Computed values

According to rSCAN, wurtzite SiC has a calculated E_g^dir of 4.435 eV. Experiment gives SiC (3C, F-43m) a smallest direct gap of 6.0 eV (298 K). According to PBE+SOC, PbCl2 [No. 225] has a calculated E_g^dir of 3.798 eV. Experimentally, PbCl2 (Pnma) has a band gap of 4.86 eV (probably a direct gap, at an unstated temperature, from optical spectra, on microcrystals embedded in NaCl). According to HSE06@PBE, Zn2STe [P-4m2] (+3.6% biaxial strain in the (001) plane, other dimensions held) has a calculated E_g^dir of 1.728 eV. According to optB88-vdW, HfSiC2 [No. 160] (uniaxially strained by +2% along [0001], zero transverse strain) has a calculated E_g^dir of 1.270 eV. At the hybrid DFT (HSE06) level, InGaAs2 [No. 160] (in the InGaP2 lattice) shows a calculated E_g^dir of 1.097 eV. Experiment gives Ga0.5In0.5As (alloy, F-43m) a band gap of 0.72 eV (polycrystal, 300 K, direct, n = 5e16 to 2.5e18 cm-3, photoconductivity). At the GW (G0W0 from PBEsol) level, BN [No. 42] ((010) in-plane biaxial strain of +3%) shows a calculated E_g^dir of 5.916 eV. Experimentally, BN (hexagonal layered, P63/mmc) has a smallest direct gap of 6.36 eV (film, 300 K, photocurrent excitation spectroscopy). According to PBE+D3(BJ), AlCl3 [R-3c] has a calculated E_g^dir of 3.335 eV. According to PBE0@PBE, α-GeTe has a calculated E_g^dir of 1.561 eV. At the HSE06@PBE level, HgAl2Se4 [No. 82] (in the HgAl2S4 lattice) shows a calculated E_g^dir of 2.587 eV. At the DFT-PBEsol level, BaScGeH [No. 156] (in the BaAlGeH lattice) shows a calculated E_g^dir of 1.117 eV. According to DFT-PBE, Si2GeSn [No. 115] ((001) in-plane biaxial strain of -0.5%) (remark: doubtful: the gap is so narrow that the bands may be crossed or inverted) has a calculated E_g^dir of 0.201 eV. According to hybrid DFT (HSE06), CaCd2P2 [No. 164] has a calculated E_g^dir of 1.759 eV. Measurements on CaCd2P2 (P-3m1) find a band gap of 1.58 eV (powder, photoluminescence).